Simulation summary

Al2AsP (R3m); B3PW91; theoretical band-gap energy: 2.51 eV
Nb3Ru4Ag (I4/mmm); PBEsol (remark: without LO-TO splitting); highest Γ-point phonon frequency: 254 cm⁻¹
Cu2CdSnSSe3 (Cm), +1% uniaxial strain along [010]; r2SCAN+rVV10 (remark: doubtful: the gap is so narrow that the bands may be crossed or inverted); theoretical minimum vertical band gap: 0.067 eV
barium indium aluminum telluride (BaInAlTe₄) (P4/nbm); HSE06; theoretical band-gap energy: 1.68 eV
ordered Al₀.₂₅In₀.₇₅S (Pm3̄m); HSE06; incompressibility: 69 GPa
strontium bismuth oxide (SrBi₂O₆) (P3̄1m); SCAN; average volume per atom: 16.0 Å^3/atom; vs lab value: volume 15.77 Å³/atom (diffraction)
ordered Al₀.₅Ga₁.₅NSb (P3m1); PBEsol+SOC; electronic DOS in a window of about ±0.2 eV centered on the Fermi energy: 0.217 states/eV per atom
TaFeSrBaO₆ (F4̄3m); CHGNet 0.3.0 (machine-learned potential) (remark: not the ground state); average volume per atom: 13.4 Å^3/atom
GeSi₅ (Imm2), -0.75% uniaxial strain parallel to [010]; optB88-vdW; theoretical minimum vertical band gap: 1.108 eV
In4AlP5 (R3m); r2SCAN+SOC; me*: 0.11 m₀
V₅Ru intermetallic (Cmmm), +1.5% biaxial strain parallel to (100), zero out-of-plane strain; PBEsol (remark: without LO-TO splitting); highest Γ-point phonon frequency: 290 cm⁻¹
BaGa₂O₄ (barium gallate) (P2₁); SevenNet-0+D3(BJ) (machine-learned potential); incompressibility: 71 GPa
barium strontium copper antimonide (BaSrCuSb₂) (Cmc2₁); LDA; theoretical band-gap energy: 0.00 eV
RuIr₃ intermetallic (I4/mmm); LDA; electronic DOS in a window of about ±0.2 eV centered on the Fermi energy: 0.940 states/eV per atom; average vF: 6.491 10⁵ m/s
Y3As2Bi (P-3m1); HISS; theoretical band-gap energy: 0.00 eV
WRu2Zn (P4/mmm); optB86b-vdW; average volume per atom: 14.1 Å^3/atom